## Au4In in I4/m, (100) face, 13.2-Å-thick slab
r2SCAN+D3(BJ) results
remark: doubtful: the cells may differ in a second way, such as a distortion that only some of them made, so their differences needn't come from the stated change
WF: 4.54 eV

## YbCd2 in P63/mmc, (10-10) face, 15.4-Å-thick slab
DFT (PBEsol) results
mean density of states in a window of roughly ±0.2 eV centred on E_F: 1.727 states/eV per atom

## LaRu2Ge2 in I4/mmm
r2SCAN meta-GGA results
unit-cell edge length a: 4.308 angstrom
c: 10.14 angstrom
density: 8.582 g cm⁻³
average nearest-neighbour interatomic distance: 2.615 angstrom
shortest interatomic distance d_min: 2.438 angstrom
expt.: a = 4.314, c = 10.129 Å (polycrystal, X-ray diffraction)

## Zr2Ga in P63/mmc, neutral Ga vacancy defect, 36-atom host supercell, Ga-rich regime
r2SCAN meta-GGA results
defect formation enthalpy ΔH_f: 3.69 eV

## YGe in C2/c, neutral C in an interstitial position, 32-atom simulation cell
r2SCAN meta-GGA results
mean density of states in a window of roughly ±0.4 eV centred on E_F: 0.515 states/eV per atom

## La2SnI2 in P-3m1
DFT-LDA results
remark: doubtful: the gap is so narrow that the bands may be crossed or inverted
calculated energy band gap: 0.04 eV

## MgPt5Sn in P4/mmm, neutral Mg-on-Pt antisite (12-fold site), 28-atom supercell, referenced to the pure elements
PET-OMAD-S (machine-learned potential) results
defect formation enthalpy ΔH_f: -0.86 eV

## Be4SiC3N8 in C2
r2SCAN meta-GGA results
m_e*: 0.40 m0

## TiP2O6F2 in P-3, free-standing 2D crystal, 2-layer slab
rVV10 results
cleavage energy: 0.25 J/m^2

## Ba2Ga4PSe7 in C222, two solute atoms near each other
r2SCAN+D3(BJ)-ATM results
remark: doubtful: it includes the strain energy of another functional's geometry
binding energy E_b of the defect pair (negative for attraction): 0.006 eV

## Ti5Ta in P-62m, Ta-site Hf, 1 of 6 replaced
r2SCAN+SOC results
remark: doubtful: it includes the strain energy of another functional's geometry
substitution energy: -0.15 eV

## BaAu3Si in I4mm, (100) face, 7.0-Å-thick slab
HSEsol+SOC results
remark: doubtful: it includes the strain energy of another functional's geometry
surface energy γ: 0.83 J/m^2

## In3AsSb2 in P1
DFT (PBEsol) results
unit-cell edge length a: 4.333 angstrom
unit cell dimension b: 4.333 angstrom
c: 8.443 angstrom

## PtAuAg2 in R-3m
r2SCAN meta-GGA results
mean density of states in a window of roughly ±0.2 eV centred on E_F: 0.328 states/eV per atom
Fermi-surface average of v_F: 10.09 10⁵ m/s

## Mg3SiS in Imma
vdW-DF2 results
mean density of states in a window of roughly ±0.4 eV centred on E_F: 0.190 states/eV per atom

## Hf2NbAl in P4/mmm
r2SCAN meta-GGA results
mean density of states in a window of roughly ±0.4 eV centred on E_F: 0.974 states/eV per atom

## RuRh4Al5 in P4/mmm, (101) face, 8.7-Å-thick slab
r2SCAN meta-GGA results
mean density of states in a window of roughly ±0.2 eV centred on E_F: 0.448 states/eV per atom

## HfNi3Ge2 in P63/mmc, neutral Hf-on-Ni antisite (14-fold site), 36-atom cell, from the pure elements
DFT (PBEsol) results
defect formation enthalpy ΔH_f: 0.59 eV

## Pd2Au2Al in I4/mmm
r2SCAN meta-GGA results
unit-cell edge length a: 2.945 angstrom
c: 18.00 angstrom

## CdTiO3 in Pmc21, Ti-site Zr, 1 of 8 replaced
PBEsol0 results
calculated largest E_g near the Fermi energy: 4.655 eV
calculated HOMO-LUMO gap: 4.655 eV
expt.: undoped CdTiO3 (Pnma): band gap = 2.8 eV (powder, diffuse reflectance)

## Os2O2Br3Cl in C2
r2SCAN+D3(BJ) results
remark: doubtful
mean density of states in a window of roughly ±0.4 eV centred on E_F: 0.258 states/eV per atom

## Sn in P43212
SCAN0 results
remark: doubtful
optical absorption threshold at 10 per micron: 1.343 eV
reflectivity R(λ = 589 nm): 59.69 %
index of refraction at 589 nm: 6.435
absorption index k at 589 nm: 2.928
index of refraction at 193 nm: 0.765
absorption index k at 193 nm: 2.512
expt.: Sn (I41/amd): refractive index = 1.5 (at 589.3 nm, bulk)

## Zr3Co2PdAl3 in P-62m, (10-10) face, 18.0-Å-thick slab
HSE06 hybrid DFT results
mean density of states in a window of roughly ±0.2 eV centred on E_F: 0.541 states/eV per atom

## Pt2Al3 in P-3m1, W substituting for Al (11-fold site), 1 in 27
HSE06 hybrid DFT results
mean density of states in a window of roughly ±0.4 eV centred on E_F: 0.177 states/eV per atom

## CsYHgSe3 in Cmcm, (110) face, 8.1-Å-thick slab
HSE06 hybrid DFT results
average nearest-neighbour interatomic distance: 2.795 angstrom
film thickness (nucleus to nucleus): 7.745 angstrom
shortest interatomic distance d_min: 2.463 angstrom

## Li2IrSi3 in P63/mmc
MACE-MPA-0 (machine-learned potential) results
VRH shear modulus G: 47.90 GPa
Young's modulus (Voigt–Reuss–Hill average): 122.2 GPa
single-crystal elastic constant C11: 128.0 GPa
single-crystal elastic constant C12: 57.60 GPa
single-crystal elastic constant C13: 56.05 GPa
single-crystal elastic constant C33: 250.6 GPa

## Be6Cd2Zn4Te11Br in Cm, two solute atoms near each other
r2SCAN+D4 results
remark: doubtful
net spin magnetisation per cell: 0.222 μ_B
maximum atom-resolved spin moment: 0.049 μ_B

## La6RhCo2 in P-31m, (11-20) face, 13.9-Å-thick slab
HISS results
calculated energy band gap: 0.00 eV

## Bi2CuO4 in P4/ncc
DFT-LDA results
remark: not the ground state
calculated HOMO-LUMO gap: 0.000 eV

## HfGaAl2 in I4/mmm, neutral Hf-on-Al antisite, 36-atom supercell, referenced to the pure elements
PET-OMat-S (machine-learned potential) results
defect formation enthalpy ΔH_f: 1.00 eV

## Li6TaBiO8 in Fmm2
HSE06 hybrid DFT results
mean separation ⟨d⟩ between tantalum and its 6 closest neighbors: 2.023 angstrom

## WPd3Cu2 in P4/mmm, Co substituting for Cu, 1 in 8
HSE06 hybrid DFT results
mean density of states in a window of roughly ±0.4 eV centred on E_F: 0.383 states/eV per atom
spin polarisation near the Fermi level: -0.82 %
net spin magnetisation per cell: 3.029 μ_B
maximum atom-resolved spin moment: 2.625 μ_B